Simulation summary

When TaNb5As2P4 (space group Imm2) is calculated with DFT (PBEsol), the longest distance from Ta to its first shell of neighbours is 2.542 Å.
When O3SnZn (space group R32) is calculated with B3LYP, the calculated smallest direct gap is 3.325 eV. As measured, O3SnZn (R-3) has an optical gap of 3.7 eV (at an unstated temperature, by optical absorption).
When Ag (space group Fm-3m) is calculated with DFT (r2SCAN), the bulk modulus is 105 GPa. Experimentally, it has a bulk modulus of 100.7 GPa (fcc).
When GeO6Si2 (space group C2) is calculated with DFT (PBEsol), the lattice constant a is 8.665 Å, the lattice constant b is 4.932 Å, the lattice constant c is 5.511 Å, the density is 3.170 g/cm³, the mean distance to the nearest neighbour is 1.639 Å and the β of the conventional cell is 90.66 °.
We ran MACE-MPA-0 (machine-learned potential) on InAlO3 (space group P63/mmc) (on the lattice of InGaO3) and found that its elastic constant C44 is 101.5 GPa, its Poisson's ratio (Hill average) is 0.254, its longitudinal speed of sound in a polycrystal is 6.720 km/s, its transverse speed of sound in a polycrystal is 3.861 km/s and its elastic Debye temperature is 557.5 K.
When Mo3NbTa3W (space group Cmm2) ((001)-plane biaxial strain: +0.5%) is calculated with DFT (PBE), the lattice constant a is 3.251 Å, the lattice constant b is 4.656 Å, the lattice constant c is 17.92 Å, the density is 13.56 g/cm³, the mean distance to the nearest neighbour is 2.764 Å and the shortest distance from Nb to its first shell of neighbours is 2.766 Å.
When In2GaAlO6 (space group P-6m2) is calculated with DFT (PBEsol), the volume is 11.2 Å³/atom.
When Ga2PSb (space group P3m1) is calculated with RPBE, the volume is 26.6 Å³/atom.
When CdI2-type PtSe2 (under an applied pressure of 2 GPa) is calculated with r2SCAN+rVV10, the density of states within about 0.2 eV of the Fermi level is 0.181 states/eV per atom and the mean Fermi velocity is 4.197 10⁵ m/s.
We ran DFT (PBEsol) on Ir3ReRu4 (space group P3m1) ((11-20)-plane biaxial strain: -2%) and found that its strain normal to the (11-20) plane is 1.499 %.
When CuO6Sn2Zn (space group R3) is calculated with DFT (r2SCAN), the energy of formation is -1.48 eV/atom.
When CdPb3SeTe3 (space group Pmmm) (uniaxial strain ε = -2.4% along [010]) is calculated with PET-OMat-S (machine-learned potential), the energy relative to the unstrained cell is 5.428 meV/atom and the uniaxial stress, positive in tension is -2.361 GPa.
When Pt2Re3V3 (space group P-6m2) is calculated with DFT (PBE), the density of states within about 0.2 eV of the Fermi level is 1.177 states/eV per atom.
We ran PET-OMat-S (machine-learned potential) on AlMnY (space group P4/nmm) and found that its lowest optical phonon at the zone centre (negative if imaginary) is 98.41 cm⁻¹.
When AgCrO2 (space group C2/m) is calculated with PBE+U, the largest spin moment on one atom is 2.811 μB.
When Ge2SiC (space group P-6m2) is calculated with rev-vdW-DF2, the volume is 20.1 Å³/atom.
We ran DFT (PBEsol) on Mg2N4SiSn (space group Ama2) and found that its mean electron mass is 0.20 m_e.
When Au2Co7Sn3 (space group P3m1) is calculated with DFT (PBEsol), the volume is 14.1 Å³/atom.
We ran DFT (PBE) on GeSbScTe4 (space group I-4m2) ((001)-plane biaxial strain: +0.75%) and found that its mean in-plane stress, positive in tension is 0.946 GPa.
When InN2Sc (space group R-3m) ((0001)-plane biaxial strain: -2%) is calculated with r2SCANh, the calculated smallest direct gap is 3.579 eV.
When Sr2HfTiO6 (space group Amm2) (-1.6% biaxial strain in the (001) plane) is calculated with DFT (PBEsol) (remark: doubtful), the hole mass (harmonic mean over directions) is 1.361 m_e.
We ran WC on Al2GeO7Si (space group Cm) (remark: doubtful) and found that its hole mass (harmonic mean over directions) is 1.880 m_e.
We ran DFT (PBE) on MgGeO3 (space group C2/m) (+1.5% uniaxial strain along [100]) and found that its hole mass (harmonic mean over directions) is 3.084 m_e, its energy relative to the unstrained cell is 0.833 meV/atom and its uniaxial stress, positive in tension is 1.547 GPa.
When GeSi3 (space group P-4m2) is calculated with DFT (PBEsol), the volume is 20.8 Å³/atom.
We ran DFT (PBE) on WSi (space group P-6m2) and found that its volume is 15.1 Å³/atom.
When AgCuLiS2 (space group C2/m) (constrained to the LiAgCuSe2 lattice) is calculated with DFT (PBEsol), the mean distance to the nearest neighbour is 2.537 Å and the mean distance from the S site to its 6 nearest neighbours is 2.566 Å.
We ran SevenNet-0 (machine-learned potential) on Ge8SiSn (space group Cm) ((001)-plane biaxial strain: +1.5%) and found that its volume is 24.8 Å³/atom.
When AlGa3B4N4P4 (space group P-6m2) is calculated with PBE+D3, the calculated band gap is 0.25 eV.
We ran LAK on KNbO3 (space group Pm-3m) ((001)-plane biaxial strain: -1%) and found that its energy relative to the unstrained cell is 4.292 meV/atom and its mean in-plane stress, positive in tension is -4.831 GPa.
We ran DFT (PBE) on C2MoTaV (space group R3m) ([1-100] axis strained by +4.5%, remaining dimensions unchanged) and found that its density of states within about 0.2 eV of the Fermi level is 0.691 states/eV per atom, its energy relative to the unstrained cell is 29.29 meV/atom and its uniaxial stress, positive in tension is 17.29 GPa.
When Se2TaTe2W (space group P-6m2) (uniaxial strain ε = +1.6% along [1-100]) is calculated with DFT (r2SCAN), the calculated band gap is 0.00 eV.
When HfO6Pb2Zr (space group I4/m) is calculated with SevenNet-0 (machine-learned potential), the volume is 14.4 Å³/atom.